Computed values

| Crystal | Space group | Case | Theory | Remark | Result | measured |
|---|---|---|---|---|---|---|
| Mn6Rh5Pd | Cmmm | - | DFT (PBEsol) | - | V/N 13.5 Å3/atom | - |
| InSbSSe2 | - | neutral Se-on-In antisite in a sheet, 35-atom cell | SCAN+rVV10 | doubtful | EA 4.57 eV | - |
| TaTi2WMo2 | P4/mmm | - | optB88-vdW | - | electronic density of states near the Fermi level (within about 0.4 eV) 1.321 states/eV per atom | - |
| monoclinic ordered Mg0.25Cd0.5Zn0.25O (010) | C2/m, monoclinic | slab thickness = 4.7 Å | HSE06 hybrid DFT | - | computed lowest direct band-gap energy E_dir 0.604 eV | - |
| monoclinic Bi5AsSb2Se4Te8 | Pm, monoclinic | - | r²SCAN+D3(BJ) | - | electron effective mass m* 0.20 m₀ | - |
| rhombohedral BaCu2In | R-3m, rhombohedral | indium-site gallium (Ga_In), 1-in-8 replacement | MACE-MPA-0 (machine-learned potential) | - | energy of substitution -0.17 eV | - |
| tetragonal MgZrRh | P4/nmm, tetragonal | - | HSE12s | - | computed band gap 0.00 eV | - |
| monoclinic Al2Cu (010) | P21/m, monoclinic | slab thickness = 8.4 Å | HSE06 hybrid DFT | - | WF 4.27 eV | - |
| tetragonal GdZnAsO | P4/nmm, tetragonal | - | DFT (PBEsol) | - | V/N 17.0 Å3/atom | - |
| orthorhombic Cu2SiS3 (100) | Cmc21, orthorhombic | slab thickness = 10.8 Å | HSE06 hybrid DFT | - | computed band gap 2.81 eV | bulk Cu2SiS3 (phase not stated): band gap = 2.56 eV |
| tetragonal PtPd8 (001) | I4/mmm, tetragonal | slab thickness = 5.8 Å | r2SCAN meta-GGA | - | WF 5.19 eV | - |
| monoclinic YRuPbSi | P21/m, monoclinic | - | HSE06 hybrid DFT | - | computed band gap 0.00 eV | - |
| trigonal Fe9Al2Ga | P-3m1, trigonal | - | DFT (PBEsol) | - | net magnetization 1.70 μB/atom | - |
| rhombohedral B4PAsSb2 | R3m, rhombohedral | neutral antimony-site vacancy (V_Sb) (site 2 of 2), supercell size: 32 atoms | MGGAC | - | computed occupied-unoccupied gap 0.177 eV | - |
| Ta3Al2C | P4132 | B substituting for C, 1 in 4 | PET-MAD-S 1.6 (machine-learned potential) | - | energy of substitution 0.36 eV | - |
| tetragonal Li2RaGeSe4 | I-42m, tetragonal | - | HSE06 hybrid DFT | - | computed largest gap near E_F 2.440 eV; computed occupied-unoccupied gap 2.440 eV | - |
| rock-salt SrS | Fm-3m | - | r²SCAN+D3(BJ)-ATM | - | highest Gamma-point phonon wavenumber of the calculated cell 226.4 cm-1 | - |
| tetragonal SrAg2Te2 | I4/mmm, tetragonal | tellurium-site selenium (Se_Te), 1-in-18 replacement | r²SCAN+SOC | - | energy of substitution -0.31 eV | - |
| In4Al3Sb7 | Cm | neutral Al vacancy (site 1 of 3), 42-atom cell | r2SCAN meta-GGA | - | average outward relaxation of the first-neighbor shell around the defect -0.256 angstrom; displacement d_max of the most displaced host atom 0.305 angstrom | - |
| rhombohedral YBi3C6N12 | R3, rhombohedral | - | BEEF-vdW | - | computed band gap 2.36 eV | - |
| BaZn2Sb2 | Pnma | K substituting for Ba, 12.5% K | r2SCAN meta-GGA | - | lattice parameter a 10.64 angstrom; b lattice parameter 4.507 angstrom; unit-cell parameter c 11.62 angstrom; average distance from the dopant site to its 16 nearest neighbors 3.772 angstrom; change in average atomic volume -0.343 % | - |
| monoclinic La2ZnTiO6 | P21/c, monoclinic | - | HSE06 hybrid DFT | - | computed band gap 4.75 eV | band gap = 3.9 eV (powder, diffuse reflectance) |
| YFeI | C2/m | - | r²SCAN+D3(BJ) | - | net magnetization 0.38 μB/atom | - |
| tetragonal BaCu2GaSe4 | I-42m, tetragonal | neutral gallium antisite on the selenium site (Ga_Se), supercell size: 32 atoms | r2SCAN meta-GGA | - | electronic density of states near the Fermi level (within about 0.4 eV) 0.285 states/eV per atom | - |
| tetragonal Ta4NbW11 | P-4m2, tetragonal | neutral tantalum-site vacancy (V_Ta) (next to 8 W), supercell size: 32 atoms | DFT (PBEsol) | - | electronic density of states near the Fermi level (within about 0.4 eV) 0.581 states/eV per atom | - |
| rhombohedral Zr2TiVN4 | R3m, rhombohedral | vanadium-site nickel (Ni_V), 1-in-4 replacement | r²SCAN+rVV10 | doubtful: it includes the strain energy of another functional's geometry | energy of substitution 2.97 eV | - |
| rhombohedral ScCl | R-3m, rhombohedral | 2D form, layer number N = 1 | r²SCAN+rVV10 | - | computed band gap 0.00 eV | - |
| trigonal K2BaTa3O9 | P-3m1, trigonal | tantalum-site tungsten (W_Ta) (site 2 of 2), 1-in-6 replacement | LAK | doubtful: it includes the strain energy of another functional's geometry | energy of substitution 3.28 eV | - |
| Hf2Zn3 | - | film, in (001) orientation,, ~8 Å thick, outermost Zn replaced by In | DFT (PBEsol) | - | WF 4.32 eV | - |
| K2AuAgO4 | Amm2 | (010) surface, 4.3 Å film | r²SCAN+D3(BJ)-ATM | - | computed band gap 1.25 eV | - |
| Sn2NiF6 | P-3 | (10-10) surface, 20.3 Å film | DFT (PBEsol) | - | ionization energy 5.52 eV | - |
| L21 ScCu2Ga | - | scandium-site hafnium (Hf_Sc), 1-in-8 replacement | rev-vdW-DF2 | doubtful: it includes the strain energy of another functional's geometry | energy of substitution 0.24 eV | - |